AlHf₅C₂ in P6̄m2
functional: r²SCAN
volume: 17 Å³ per atom

PbAuLa in P6₃mc
functional: GGA-PBEsol
computed band gap: 0.0 eV

half-Heusler NiErSb in F4̄3m
functional: GGA-PBEsol
volume: 20 Å³ per atom
experiment: volume 20.55 Å³/atom (diffraction)

Al₄N₂PAs in R3m, biaxially strained by +2.4% in the (112̄0) plane
functional: r²SCAN
density of states within about 0.2 eV of the Fermi level: 0.077 states/eV per atom
energy relative to the unstrained cell: 13.34 meV/atom
mean in-plane stress, positive in tension: 5.572 GPa

Ta₂Ti₂HfN₅ in R3̄m
functional: HSE
volume: 10 Å³ per atom

Ga₃B₃As₄Bi₂ in P3m1
functional: r²SCAN
volume: 21 Å³ per atom

Ba2BiTaO6 in R-3, at 6 GPa
functional: rev-vdW-DF2
remark: doubtful
hole mass (harmonic mean over directions): 0.405 m_e

Ga₂Pu in P6/mmm, biaxially strained by +1.5% in the (112̄0) plane
functional: GGA-PBEsol
density of states within about 0.2 eV of the Fermi level: 2.071 states/eV per atom
mean Fermi velocity: 1.378 10⁵ m/s
spin polarisation near the Fermi level: 70.38 %
largest spin moment on one atom: 5.237 μB
energy relative to the unstrained cell: 3.026 meV/atom
mean in-plane stress, positive in tension: 1.974 GPa

HgCl₂ in Pnma, biaxially strained by +4.5% in the (100) plane
functional: RS-DDH
computed band gap: 5.7 eV
experiment: unstrained HgCl2 (Pnma): band gap 4.4 eV

Hf₅C₄As in Immm
functional: GGA-PBEsol
lowest optical phonon at the zone centre (negative if imaginary): 63.51 cm⁻¹

Hg₂Sn₂S₃Te in R3m, with the lattice vectors of Pb₂Hg₂S₃Te
functional: HSE
computed band gap: 0.6 eV

Ag₁₂NbZrSb₂ in I4/mmm, with the lattice vectors of ZrNbPd₁₂Sb₂
functional: GGA-PBEsol
elastic constant C33: 276.4 GPa
elastic constant C44: 79.97 GPa
Poisson's ratio (Hill average): 0.415

Sc₃BiO₆ in R3̄
functional: HSE
formation energy: -3.0 eV per atom

Pb₃SiC in Ima2
functional: LDA
computed band gap: 0.0 eV

Al₂In₆O in Fm3̄m
functional: GGA-PBEsol
bulk modulus: 49 GPa

Zr3Co2Cu in P4/mmm, +1% biaxial strain in the (001) plane
functional: EAM (force field)
volume: 16 Å³ per atom

InSbSe₃ in Cmc2₁
functional: LAK
remark: doubtful: it includes the strain energy of another functional's geometry
formation energy: -0.4 eV per atom

VWTa₂Te₈ in P3m1, biaxially strained by -1.6% in the (0001) plane
functional: HSE
largest spin moment on one atom: 1.451 μB

La3Cu in Pnma
functional: vdW-DF3-opt2
density of states within about 0.4 eV of the Fermi level: 1.309 states/eV per atom

Cr2TaMoC4 in Pmm2, -0.75% uniaxial strain along [010]
functional: r²SCAN
lattice constant a: 2.867 Å
lattice constant b: 5.406 Å
lattice constant c: 4.969 Å
density: 9.251 g/cm³
mean distance to the nearest neighbour: 2.087 Å
shortest distance from Ta to its first shell of neighbours: 2.213 Å

β-O, at a pressure of 1 GPa
functional: LDA
remark: doubtful: the pseudopotential, basis or grid may have caused an error
volume: 14 Å³ per atom

CrNi₂S₄ in I4̄2m
functional: HSE
computed band gap: 0.0 eV

V6SnSb in Pm-3
functional: HSE
formation energy: -0.3 eV per atom

Mg₃HgS₃Te in R3m, with the lattice vectors of HgCd₃S₃Te
functional: GGA-PBEsol
elastic constant C44: 13.77 GPa
Poisson's ratio (Hill average): 0.315
longitudinal speed of sound in a polycrystal: 3.977 km/s
transverse speed of sound in a polycrystal: 2.068 km/s
elastic Debye temperature: 229.4 K

AuYSrS₃ in P2₁/m
functional: GW (G0W0 from r2SCAN)
computed smallest direct gap: 1.036 eV

BiPt₄Hf₄Sb₃ in Fmm2
functional: r2SCAN+D3(BJ)
computed band gap: 0.0 eV

NaBCl₄ in Cmcm
functional: GGA-PBEsol
electron effective mass: 0.45 electron masses

Ti8CoPd3 in P4/mmm, +1% biaxial strain in the (110) plane
functional: r²SCAN
density of states within about 0.4 eV of the Fermi level: 0.701 states/eV per atom
spin polarisation near the Fermi level: 2.58 %
largest spin moment on one atom: 1.208 μB

AlSbSe in Cm, with the lattice vectors of InSbSe
functional: SCAN0
computed band gap: 2.5 eV

Be2C3 in Pnnm
functional: LDA
computed smallest direct gap: 2.184 eV

A15 AuZr₃ in Pm3̄n, biaxially strained by -3% in the (110) plane
functional: EAM (force field)
energy relative to the unstrained cell: 11.07 meV/atom
mean in-plane stress, positive in tension: -2.726 GPa

Ba2RuZnO6 in I4/mmm, on the lattice of Sr2RuZnO6
functional: r²SCAN
density of states within about 0.2 eV of the Fermi level: 0.479 states/eV per atom
spin polarisation near the Fermi level: 100 %
shear modulus (Hill average): 83.91 GPa
Young's modulus (Hill average): 220.3 GPa
largest spin moment on one atom: 1.149 μB
Poisson's ratio (Hill average): 0.313